GGA-PBE gives rocksalt chromium mononitride in Fm-3m, No. 225 (remark: not the ground state) a density of states at the Fermi level of 1.580 states/eV per atom, a mean Fermi velocity of 1.796 10⁵ m/s, a spin polarisation near the Fermi level of 78.87 % and a largest spin moment on one atom of 2.113 μB. In experiments on CrN (Fm-3m), the ordered moment is 2.4 μB (for Cr, in the orthorhombic phase below the Néel point, by neutron diffraction). DFT-LDA gives WVSe4 in Cmmm, No. 65 a density of states at the Fermi level of 0.948 states/eV per atom, a spin polarisation near the Fermi level of 15.76 % and a largest spin moment on one atom of 0.297 μB. SCAN predicts that Fe3NiN in Pm-3m (at 6 GPa) (remark: doubtful) has a density of states at the Fermi level of 0.675 states/eV per atom. r2SCAN meta-GGA gives Ta2Si in I4/mcm a density of states at the Fermi level of 0.463 states/eV per atom. optB88-vdW gives Ni2AgSn in Fm-3m, No. 225 ((111) in-plane biaxial strain of +2.4%) a density of states at the Fermi level of 0.602 states/eV per atom and a mean Fermi velocity of 5.988 10⁵ m/s. r2SCAN meta-GGA gives AuAg in P-6m2, No. 187 a density of states at the Fermi level of 0.288 states/eV per atom and a mean Fermi velocity of 13.10 10⁵ m/s. GGA-PBEsol predicts that ErNbC2 in R-3m, No. 166 has a density of states at the Fermi level of 1.753 states/eV per atom, a mean Fermi velocity of 0.957 10⁵ m/s, a spin polarisation near the Fermi level of -89.54 % and a largest spin moment on one atom of 2.734 μB. DFT-LDA predicts that zincblende indium monobismuthide has a density of states at the Fermi level of 0.086 states/eV per atom. r2SCAN meta-GGA predicts that L12 Ni3Fe has a density of states at the Fermi level of 0.625 states/eV per atom, a mean Fermi velocity of 3.882 10⁵ m/s, a spin polarisation near the Fermi level of -58.55 % and a largest spin moment on one atom of 3.186 μB. Experiment gives Ni3Fe (Pm-3m) an ordered moment of 2.97 μB (Cu3Au type (L1_2), for Fe, 298 K, neutron diffraction and magnetization). revPBE predicts that FeTe2 in P63/mmc has a density of states at the Fermi level of 0.695 states/eV per atom, a spin polarisation near the Fermi level of -19.24 % and a largest spin moment on one atom of 1.859 μB. vdW-DF-C09 predicts that 1T-vanadium(IV) telluride in P-3m1, No. 164 has a density of states at the Fermi level of 0.731 states/eV per atom, a mean Fermi velocity of 2.285 10⁵ m/s, a spin polarisation near the Fermi level of 40.77 % and a largest spin moment on one atom of 1.124 μB. DFT-LDA gives PdPtGeSi in Pm, No. 6 (2.5 GPa) a density of states at the Fermi level of 0.259 states/eV per atom.